Simulation summary

[HSE06@PBE] BaPb7Zn4S12 [Pm]: theoretical VBM–CBM gap = 1.94 eV
[PBE] SiO2 [P6222] (remark: doubtful): hole effective mass mh* harmonically averaged over directions = 2.722 mₑ
[LDA] trigonal AlTi3HfN3 [P-3m1], -1% uniaxial strain along [0001]: strain averaged over the two transverse directions = 0.222 %
[LDA] monoclinic PdCoSi2 [P21]: volume per atom = 11.9 Å³ per atom
[LDA] trigonal ordered Ga0.5Al0.5N [P3m1], -1% uniaxial strain along [0001]: hole effective mass mh* harmonically averaged over directions = 0.702 mₑ, E_strain = 1.198 meV atom⁻¹, uniaxial tensile stress (negative in compression) = -3.589 GPa
[PBE] trigonal Ta5Ti3C4 [P3m1], -2% biaxial strain in the (0001) plane: volume per atom = 13.2 Å³ per atom
[PBE] In2GaAs3 [P3m1], +4.5% biaxial strain in the (0001) plane: lowest zone-center optical phonon frequency (negative if imaginary) = 40.12 cm⁻¹
[rev-vdW-DF2] monoclinic AlB3N4 [Pm], +1% uniaxial strain along [100]: maximum first-shell Al–neighbour separation r_max = 1.965 Å, strain averaged over the two transverse directions = -0.137 %
[optB88-vdW] Ba3SrO4 [Pm-3m], +1.5% uniaxial strain along [001]: theoretical direct band gap = 2.159 eV
[LDA] monoclinic ordered SbCl1.5Br1.5 [Pm] (remark: doubtful): electron band mass = 5.71 mₑ
[PBEsol] orthorhombic LiH2OBr [Cmcm]: unit-cell edge length a = 8.020 Å, unit-cell parameter b = 7.841 Å, unit cell dimension c = 7.778 Å, density = 2.848 g/cc, average nearest-neighbour interatomic distance = 1.459 Å [experiment: a = 8.062, b = 7.994, c = 7.946 Å (diffraction, on the paper's own axes); LiH2OBr (phase not stated): density = 2.51 g/cm³]
[SevenNet-0 (machine-learned potential)] orthorhombic SnCs [Cmcm]: volume per atom = 53.5 Å³ per atom [experiment: SnCs (I41/acd): volume = 45.51 Å³/atom (295 K, diffraction)]
[PBEsol] orthorhombic ordered AlP0.75As0.25 [Amm2], +1.2% uniaxial strain along [010] (remark: doubtful): average electronic part of the relative permittivity = 8.605, polarization-averaged long-wavelength refractive index = 2.933
[PET-MAD-S 1.6+D3(BJ) (machine-learned potential)] trigonal ordered HfS0.5Se1.5 [P3m1]: elastic tensor component C44 = 8.03 GPa
[LDA] BiInS3, sheet: valence band maximum below the vacuum level = 6.68 eV
[revPBE] L12 Fe3Pt [Pm-3m]: largest atomic spin magnetic moment = 2.778 μ_B [experiment: ordered moment = 2.7 μB (for Fe)]
[PBE] trigonal ZnCd2S2Se [P3m1], +1.2% uniaxial strain along [11-20] (remark: doubtful): average electronic part of the relative permittivity = 6.720, polarization-averaged long-wavelength refractive index = 2.592
[GFN1-xTB (tight binding)] pyrite-type RuO2: volume per atom = 9.7 Å³ per atom [experiment: RuO2 (P42/mnm): volume = 10.46 Å³/atom (diffraction)]
[rigid-ion Morse (force field)] tetragonal ordered Si0.5Ge0.5O2 [I41md], -2% uniaxial strain along [001]: E_strain = 5.397 meV atom⁻¹, uniaxial tensile stress (negative in compression) = -9.950 GPa
[PET-OMAD-S (machine-learned potential)] monoclinic ordered Sn0.5Si0.5O2 [P21/c], +1.2% biaxial strain in the (001) plane: volume per atom = 10.0 Å³ per atom
[GLLB-SC] monoclinic ordered Sn0.5Ge0.5Se0.25Te0.75 [Cm], +0.75% uniaxial strain along [001]: theoretical direct band gap = 0.714 eV
[RPBE+SOC] cubic Sn [Fm-3m]: electronic density of states near the Fermi level (within about 0.2 eV) = 0.528 states/eV per atom, average band velocity magnitude at EF = 14.89 10⁵ m/s
[PBE] rhombohedral Nb2CB [R-3m]: electronic density of states near the Fermi level (within about 0.2 eV) = 0.402 states/eV per atom, average band velocity magnitude at EF = 4.971 10⁵ m/s
[r2SCAN] HfZr2TiO8 [I-42m], +1.5% uniaxial strain along [100]: theoretical direct band gap = 3.954 eV
[optB88-vdW] monoclinic ordered Sn0.25Si0.75 [P21/m]: theoretical VBM–CBM gap = 0.00 eV
[SevenNet-0 (machine-learned potential)] tetragonal CoZrAs [P4/nmm]: volume per atom = 17.5 Å³ per atom
[HSE06@PBE] delta-GaSe [P63mc], +2.4% biaxial strain in the (0001) plane, other dimensions held: theoretical VBM–CBM gap = 1.05 eV [experiment: GaSe (P63mc): band gap = 2.3 eV (film, 3 layers, 77 K, scanning tunnelling spectroscopy)]
[HSE06] In2Ga2P3As [R3m], +2% uniaxial strain along [0001]: theoretical direct band gap = 0.867 eV
[HSE06@PBE] hexagonal Na2S [P63/mmc], at 4 GPa: theoretical direct band gap = 3.034 eV
[r²SCAN+D3(BJ)] MoSeS [C2/m], -1% biaxial strain in the (100) plane: maximum first-shell Mo–neighbour separation r_max = 2.524 Å, (100) out-of-plane strain = 0.432 %
[r2SCAN] tetragonal Pb2SnSr [P4/mmm], at 1 GPa: volume per atom = 29.8 Å³ per atom
[LDA] TeMoSe6 [P4/mmm]: electronic density of states near the Fermi level (within about 0.2 eV) = 0.721 states/eV per atom